Simulation summary

DFT (PBEsol) predicts that NbTaSrLi2O7 in #65 has a cell parameter a of 5.583 Å, a unit cell dimension b of 18.07 Å, a cell parameter along the c axis of 5.583 Å, a volumetric mass density of 5.746 g/cm^3 and a mean nearest-neighbor separation of 2.028 Å. DFT (r2SCAN) predicts that Sc2GeHfO7 in #8 (biaxially strained by -1% in the (001) plane) has a cell parameter a of 6.536 Å, a unit cell dimension b of 8.701 Å, a cell parameter along the c axis of 5.272 Å, a volumetric mass density of 5.114 g/cm^3, a mean nearest-neighbor separation of 1.873 Å and a minimum first-shell distance around Ge of 1.717 Å. DFT (r2SCAN) gives InSe in I4/mcm a cell parameter a of 8.149 Å, a cell parameter along the c axis of 6.822 Å, a volumetric mass density of 5.682 g/cm^3, a mean nearest-neighbor separation of 2.819 Å, a minimum first-shell distance around In of 2.621 Å and a d_max from In to its first coordination shell of 3.465 Å. Experimentally, InSe (phase not stated) has a density of 5.55 g/cm³. DFT (PBE) predicts that Bi4Mn2CaSr in #99 (remark: not the ground state) has a cell parameter a of 4.593 Å, a cell parameter along the c axis of 10.96 Å, a volumetric mass density of 7.707 g/cm^3, a mean nearest-neighbor separation of 3.093 Å, a minimum first-shell distance around Mn of 2.839 Å and a d_max from Mn to its first coordination shell of 2.841 Å. DFT (PBEsol) predicts that MgCdZn2Te4 in Cm has a cell parameter a of 16.35 Å, a unit cell dimension b of 4.416 Å, a cell parameter along the c axis of 7.691 Å, a volumetric mass density of 5.237 g/cm^3, a mean nearest-neighbor separation of 2.675 Å and an angle β between the conventional lattice vectors a and c of 117.3 deg. DFT (r2SCAN) predicts that AlIn5P6 in #8 (-1.5% [001] uniaxial strain) has a cell parameter a of 13.69 Å, a unit cell dimension b of 4.142 Å, a cell parameter along the c axis of 11.49 Å, a volumetric mass density of 4.419 g/cm^3, a mean nearest-neighbor separation of 2.486 Å and a minimum first-shell distance around Al of 2.372 Å. DFT (PBE) gives cubic RuSrO3 (remark: not the ground state) a cell parameter a of 3.972 Å, a volumetric mass density of 6.271 g/cm^3, a mean nearest-neighbor separation of 2.151 Å, a minimum first-shell distance around Sr of 2.809 Å and a d_max from Sr to its first coordination shell of 2.809 Å. Experiment gives RuSrO3 (orthorhombic perovskite, Pnma) a density of 6518 kg/m³. DFT (PBE) gives PtNi3 in P2/m (at 12 GPa) a cell parameter a of 2.546 Å, a unit cell dimension b of 4.230 Å, a cell parameter along the c axis of 4.384 Å, a volumetric mass density of 13.07 g/cm^3, a mean nearest-neighbor separation of 2.453 Å and a minimum first-shell distance around Ni of 2.442 Å. DFT (r2SCAN) predicts that MoW3O12 in #8 (+1.2% [100] uniaxial strain) has a cell parameter a of 10.86 Å, a unit cell dimension b of 10.72 Å, a cell parameter along the c axis of 3.874 Å, a volumetric mass density of 6.183 g/cm^3, a mean nearest-neighbor separation of 1.788 Å and a minimum first-shell distance around Mo of 1.734 Å. DFT (PBE) predicts that Al2AsSb in #8 has a cell parameter a of 21.98 Å, a unit cell dimension b of 4.230 Å, a cell parameter along the c axis of 7.331 Å, a volumetric mass density of 3.890 g/cm^3 and a mean nearest-neighbor separation of 2.540 Å. DFT (PBEsol) predicts that Sr2SeSO2 in #9 has a cell parameter a of 15.08 Å, a unit cell dimension b of 8.259 Å, a cell parameter along the c axis of 9.792 Å, a volumetric mass density of 4.213 g/cm^3, a mean nearest-neighbor separation of 2.016 Å and an angle β between the conventional lattice vectors a and c of 124.6 deg. DFT (PBEsol) gives Ni3Cu in #139 (external pressure of 6 GPa) a cell parameter a of 3.466 Å, a cell parameter along the c axis of 6.897 Å, a volumetric mass density of 9.605 g/cm^3, a mean nearest-neighbor separation of 2.445 Å and an average Cu-site bond length (12 nearest neighbors) of 2.447 Å. DFT (r2SCAN) gives Al2NP in #156 a cell parameter a of 3.463 Å, a cell parameter along the c axis of 5.755 Å, a volumetric mass density of 2.749 g/cm^3, a mean nearest-neighbor separation of 2.022 Å, a minimum first-shell distance around N of 1.893 Å and a d_max from N to its first coordination shell of 2.058 Å. DFT (PBE) gives AlInSc2N4 in #8 (external pressure of 5 GPa) a cell parameter a of 10.41 Å, a unit cell dimension b of 3.136 Å, a cell parameter along the c axis of 5.406 Å, a volumetric mass density of 5.490 g/cm^3, a mean nearest-neighbor separation of 2.155 Å and a minimum first-shell distance around N of 2.095 Å. PBE+D3(BJ) predicts that tetragonal BiOCl in #129 (external pressure of 8 GPa) has a cell parameter a of 3.829 Å, a cell parameter along the c axis of 6.913 Å, a volumetric mass density of 8.534 g/cm^3, a mean nearest-neighbor separation of 2.523 Å, a minimum first-shell distance around O of 2.294 Å and a d_max from O to its first coordination shell of 2.294 Å. In experiments on BiOCl (P4/nmm) at ambient pressure, the density is 7.72 g/cm³ (288 K). In experiments on BiOCl (PbFCl type, P4/nmm) at ambient pressure, a = 3.89, c = 7.36 Å. DFT (PBEsol) gives NbHf2O6 in #164 (-1.5% [1-100] uniaxial strain) a cell parameter a of 3.490 Å, a cell parameter along the c axis of 8.760 Å, a volumetric mass density of 9.710 g/cm^3, a mean nearest-neighbor separation of 2.141 Å, a minimum first-shell distance around Nb of 2.139 Å and a d_max from Nb to its first coordination shell of 2.162 Å. DFT (PBE) gives ZrOHCl in #25 (biaxially strained by +1.6% in the (001) plane) a cell parameter a of 3.139 Å, a unit cell dimension b of 3.379 Å, a cell parameter along the c axis of 5.536 Å, a volumetric mass density of 4.063 g/cm^3, a mean nearest-neighbor separation of 1.711 Å and a strain along the (001) plane normal of -0.732 %. DFT (PBEsol) gives SnCu3Ag3Sb in #25 a cell parameter a of 4.458 Å, a unit cell dimension b of 5.793 Å, a cell parameter along the c axis of 5.075 Å, a volumetric mass density of 9.562 g/cm^3, a mean nearest-neighbor separation of 2.752 Å and a minimum first-shell distance around Ag of 2.743 Å. DFT (PBE) gives Sc6In2CN in Fm-3m a cell parameter a of 9.021 Å, a volumetric mass density of 4.754 g/cm^3 and a mean nearest-neighbor separation of 2.439 Å. DFT (r2SCAN) gives RhMnAs in #189 a cell parameter a of 6.506 Å, a cell parameter along the c axis of 3.697 Å, a volumetric mass density of 8.555 g/cm^3 and a mean nearest-neighbor separation of 2.533 Å. Experiment gives it a = 6.482, c = 3.714 Å (diffraction). DFT (PBE) predicts that columbite TiO2 (biaxially strained by +1.5% in the (100) plane) has a cell parameter a of 4.515 Å, a unit cell dimension b of 5.659 Å, a cell parameter along the c axis of 5.005 Å, a volumetric mass density of 4.149 g/cm^3, a mean nearest-neighbor separation of 1.881 Å and a minimum first-shell distance around O of 1.881 Å. In the lab, TiO2 (Pbcn) shows a = 4.531, b = 5.501, c = 4.906 Å (powder, on the paper's own axes). In the lab, unstrained TiO2 (α-PbO2 type, orthorhombic, Pbcn) shows a density of 4350 kg/m³ (theoretical (X-ray) density). DFT (PBE) gives Al2GaInO6 in #146 a cell parameter a of 5.069 Å, a cell parameter along the c axis of 13.49 Å, a volumetric mass density of 5.549 g/cm^3, a mean nearest-neighbor separation of 1.926 Å, a minimum first-shell distance around Ga of 1.980 Å and a d_max from Ga to its first coordination shell of 2.095 Å. DFT (r2SCAN) gives Hf2Ti3N5 in C2/m a cell parameter a of 10.24 Å, a unit cell dimension b of 3.093 Å, a cell parameter along the c axis of 7.549 Å, a volumetric mass density of 9.078 g/cm^3, a mean nearest-neighbor separation of 2.122 Å and an angle β between the conventional lattice vectors a and c of 119.2 deg. DFT (r2SCAN) predicts that Al12CuAgIr2 in #156 (external pressure of 5 GPa) has a cell parameter a of 4.219 Å, a cell parameter along the c axis of 15.94 Å, a volumetric mass density of 5.945 g/cm^3, a mean nearest-neighbor separation of 2.505 Å, a minimum first-shell distance around Ir of 2.436 Å and a d_max from Ir to its first coordination shell of 2.770 Å.